At the HISS+SOC level, a sheet of PbGeI4 [C2/m] (4 layers) shows a calculated energy gap of 2.51 eV.
According to PBEsol+DMFT, the tetragonal FeNi3(1 0 0) surface [P4/nmm] (3.7 Å film) has a calculated energy gap of 0.00 eV.
At the DFT-PBEsol level, orthorhombic W3Nb3Ta [Cmcm] (remark: doubtful: it relaxed to a cell whose proportions differ from the given one's by over 8%) shows a calculated energy gap of 0.00 eV.
At the DFT-HSE06 level, the hexagonal Al3IrNb2(10-10) surface [P63/mmc] (8.9 Å film) shows a calculated energy gap of 0.00 eV.
According to DFT-r2SCAN, tetragonal Al4NiCuRh6 [I4/mmm] has a calculated energy gap of 0.00 eV.
According to DFT-HSE06, the rhombohedral LaSrTeSe(11-20) surface [R3m] (11.0 Å film) has a calculated energy gap of 0.00 eV.
According to mBEEF, the cubic NiIrY2(1 1 0) surface [Fm-3m] (11.9 Å film) has a calculated energy gap of 0.00 eV.
According to HSE06+D3, monoclinic Zr2N2AtI [C2/c] has a calculated energy gap of 1.90 eV.
According to HISS, the tetragonal Zn2RuSc2(1 1 0) surface [I4/mmm] (9.1 Å film) has a calculated energy gap of 0.00 eV.
According to DFT-HSE06, SrHgPb [P63mc] has a calculated energy gap of 0.00 eV.
According to DFT-HSE06, tetragonal CoCaF4 [I41/a] has a calculated energy gap of 5.68 eV.
According to DFT (LDA), the orthorhombic Al3Ir(0 0 1) surface [Cmcm] (12.7 Å film) has a calculated energy gap of 0.00 eV.
At the DFT-HSE06 level, the (10-10) surface of Sr2MgS3 [P-3m1] (3.5 Å film) shows a calculated energy gap of 1.59 eV.
According to DFT-HSE06, the rhombohedral Al3Cu3Ag(11-20) surface [R3m] (6.9 Å film) has a calculated energy gap of 0.00 eV.
At the DFT-HSE06 level, monoclinic GaInAl2N4 [Cm] shows a calculated energy gap of 2.69 eV.
According to DFT-HSE06, the monoclinic V5TaC6(0 1 0) surface [C2/m] (4.4 Å film) has a calculated energy gap of 0.00 eV.
According to DFT-PBEsol, tetragonal AlMg3Sr4 [P4/mmm] has a calculated energy gap of 0.00 eV.
At the DFT-HSE06 level, the monoclinic RhAsP(1 0 0) surface [P21] (16.2 Å film) shows a calculated energy gap of 0.28 eV.
According to DFT (LDA), orthorhombic CuSbTe [Pnma] has a calculated energy gap of 0.00 eV.
According to DFT-r2SCAN, the monoclinic MoW4Ta2(0 1 0) surface [Cm] (9.0 Å film) has a calculated energy gap of 0.00 eV.
As measured, BeSe (F-43m) has a band gap of 4.2 eV. At the DFT-HSE06 level, wurtzite BeSe shows a calculated energy gap of 4.16 eV.
In experiments on bulk Co2LaAsN (Cmcm), the band gap is 0 eV (metallic, no gap). According to HSEsol, the orthorhombic Co2LaAsN(1 0 0) surface [Cmcm] (7.5 Å film) has a calculated energy gap of 0.00 eV.
At the DFT-HSE06 level, the monoclinic Pb4SSeTe2(0 1 0) surface [Cm] (4.4 Å film) shows a calculated energy gap of 1.76 eV.
According to DFT-r2SCAN, the (110) surface of Pt5Cu [C2/m] (10.7 Å film) has a calculated energy gap of 0.00 eV.
At the BEEF-vdW level, the tetragonal CoYSi(1 0 0) surface [P4/nmm] (3.9 Å film) shows a calculated energy gap of 0.00 eV.
At the HSE12 level, a film, in (110) orientation, of AlRhFeHf (about 9 Å thick, with In for the outermost Al) shows a calculated energy gap of 0.00 eV.
According to DFT-r2SCAN, Mo3IrPtAl3 [P3] has a calculated energy gap of 0.00 eV.
At the DFT-HSE06 level, the (110) surface of Zr3Te [P4/mmm] (7.8 Å film) shows a calculated energy gap of 0.00 eV.
As measured, bulk PbS (NaCl type, Fm-3m) has a band gap of 0.42 eV (300 K, direct). According to DFT-HSE06, the hexagonal PbS(11-20) surface [P63/mmc] (12.2 Å film) has a calculated energy gap of 1.16 eV.
At the PBEsol+SOC level, a film, in (001) orientation, of Ni3Pt4Ta2 (about 8 Å thick (on the ordered crystal's own axes)) shows a calculated energy gap of 0.00 eV.
At the rVV10 level, a free-standing 2D crystal of trigonal NiSn2F6 [P-3] (2 layers) shows a calculated energy gap of 1.70 eV.
According to DFT-PBEsol, cubic ZrHf3O [Pm-3m] has a calculated energy gap of 0.00 eV.